DFT (r2SCAN) run on Mn3FeBe2B4 (space group Amm2) (remark: the magnetic order is undecided) finished: largest atom-resolved magnetic moment = 1.30 μB, saturation magnetisation μ_0M_s = 0.00 T, abs((N_↑ − N_↓)/(N_↑ + N_↓)) at EF = 0.00 %, magnetic energy difference ΔE = E_other − EFM (lowest-energy other order) = -3 meV per magnetic atom
DFT (r2SCAN) run on GaMn4V3 (space group P4/mmm, no. 123) finished: largest atom-resolved magnetic moment = 2.96 μB, saturation magnetisation μ_0M_s = 0.45 T, abs((N_↑ − N_↓)/(N_↑ + N_↓)) at EF = 56 %
DFT (r2SCAN) run on Mn2TcB (space group Pnma, no. 62) finished: largest atom-resolved magnetic moment = 2.76 μB, saturation magnetisation μ_0M_s = 0.00 T, abs((N_↑ − N_↓)/(N_↑ + N_↓)) at EF = 0.00 %, magnetic energy difference ΔE = E_other − EFM (lowest-energy other order) = -264 meV per magnetic atom
DFT (r2SCAN) run on Zr2CuO5 (space group Cmmm, no. 65) finished: largest atom-resolved magnetic moment = 0.50 μB, saturation magnetisation μ_0M_s = 0.00 T, magnetic energy difference ΔE = E_other − EFM (lowest-energy other order) = -103 meV per magnetic atom
r²SCAN+U run on NiZnSrO3 (space group C2/m, no. 12) finished: largest atom-resolved magnetic moment = 1.63 μB, saturation magnetisation μ_0M_s = 0.00 T, magnetic energy difference ΔE = E_other − EFM (lowest-energy other order) = -12 meV per magnetic atom
DFT (r2SCAN) run on IrLuO4 (space group C2/m, no. 12) finished: largest atom-resolved magnetic moment = 0.66 μB, saturation magnetisation μ_0M_s = 0.00 T, magnetic energy difference ΔE = E_other − EFM (lowest-energy other order) = -25 meV per magnetic atom
r²SCAN+U run on bismuth manganite (space group P21/m, no. 11) finished: largest atom-resolved magnetic moment = 3.32 μB, saturation magnetisation μ_0M_s = 0.00 T, magnetic energy difference ΔE = E_other − EFM (lowest-energy other order) = -46 meV per magnetic atom; vs experiment: BiMnO3 (monoclinic distorted perovskite, C2/c): saturation moment per atom 0.784 μB (magnetization); BiMnO3 (monoclinic perovskite, C2): ordered moment 3.2 μB (for Mn, 20 K, neutron powder diffraction)
r²SCAN+rVV10 run on Ga2Fe2Te5 (space group P-1, no. 2) finished: largest atom-resolved magnetic moment = 2.94 μB, saturation magnetisation μ_0M_s = 0.00 T, abs((N_↑ − N_↓)/(N_↑ + N_↓)) at EF = 0.00 %, magnetic energy difference ΔE = E_other − EFM (lowest-energy other order) = -45 meV per magnetic atom